Computed values

With PBEsol, we obtain for an YAl4N5(100) slab [C2/m] (17.4 Å film) (remark: doubtful: the gap is so narrow that the bands may be crossed or inverted) a calculated E_gap of 0.09 eV.
Calculations on GaAl3PSb2As [Pm] with PBE0 yield a calculated E_gap of 1.60 eV.
With HSE06+D3(BJ), we obtain for SrZn2P2 [C2/m] a calculated E_gap of 1.47 eV. When SrZn2P2 (P-3m1) is measured, the band gap is 1.7 eV (powder, diffuse reflectance).
With PBEsol, we obtain for a (010) film of ordered ThSi0.5Ge0.5 (about 12 Å thick (on the ordered crystal's own axes)) a calculated E_gap of 0.00 eV.